First-principles data

Formula & Symmetry & Case & Method & Remark & Result & experimental value \\
\hline
HfFe$_{5}$B$_{2}$ & Immm & - & HSE & - & DOS near E$_{F}$ (about ±0.4 eV) 0.267 states/eV per atom; spin polarisation in the vicinity of the Fermi level 1.35 %; largest atomic spin magnetic moment 2.666 Bohr magnetons & - \\
(010) Ti$_{2}$VSi$_{3}$ surface & Amm2 & thickness t = 9.3 Å & GGA-PBEsol & - & surface energy per unit area 2.31 J/m^2 & - \\
Ba2ScSbO6 & Fm-3m & S substituting for O, 1 in 24 & r²SCAN & - & mean dopant–neighbour distance over the 2 closest atoms 2.321 Å; change in cell volume per atom 3.362 % & - \\
YScZnIn & P42/mmc & - & HSE & - & DOS near E$_{F}$ (about ±0.4 eV) 0.521 states/eV per atom; Voigt–Reuss–Hill shear modulus 37.28 GPa; Young's modulus E in the Hill approximation 94.45 GPa; single-crystal elastic constant C11 136.1 GPa; single-crystal elastic constant C12 10.02 GPa; single-crystal elastic constant C13 57.41 GPa & - \\
LaSb & - & thin (110)-oriented layer, ca. 15 Å thick, outermost lanthanum exchanged for yttrium & HSE & doubtful & workfunction 3.86 eV & - \\
(11-20) In$_{4}$P$_{3}$As surface & P3m1 & thickness t = 8.4 Å & r²SCAN & - & surface energy per unit area 0.59 J/m^2 & - \\
(100) Ag$_{2}$SnSTe$_{2}$ surface & Cmc2$_{1}$ & thickness t = 13.2 Å & HSE & - & electron affinity χ 4.36 eV & - \\
ZnGa$_{2}$Se$_{4}$ & P-42m & arsenic replacing selenium, 1 of 16 replaced & DD-RSH-CAM & - & computed widest gap in the density of states around E$_{F}$ 1.556 eV; computed E$_{LUMO}$ − E$_{HOMO}$ 1.556 eV; net magnetic moment of the simulation cell (spin only) 1 Bohr magnetons; largest atomic spin magnetic moment 0.421 Bohr magnetons & undoped ZnGa2Se4 (defective stannite, I-42m): band gap 2.32 eV (single crystal, 298 K, optical absorption) \\
Mg$_{2}$BiPO$_{6}$ & Cmcm & silicon replacing bismuth, 1 of 4 replaced & r²SCAN & - & net magnetic moment of the simulation cell (spin only) 1 Bohr magnetons; largest atomic spin magnetic moment 0.182 Bohr magnetons & - \\
GaAl3As4 & Cm & neutral As interstitial, 32-atom cell, from the pure elements & HSE & doubtful: it includes the strain energy of another functional's geometry & E$_{f}$ 3.67 eV & - \\
HfSe$_{3}$ & P2$_{1}$/m & nickel replacing selenium (site 1 of 3), 1 of 24 replaced & PBEsol+DMFT & - & maximum dynamically screened moment of a d shell in the paramagnetic state 0.000 Bohr magnetons; maximum instantaneous local moment of a d shell 0.635 Bohr magnetons & - \\
pyrite-type PdN$_{2}$ & - & neutral palladium vacancy, 48-atom supercell, Pd-rich conditions & r²SCAN & doubtful & E$_{f}$ -0.25 eV & - \\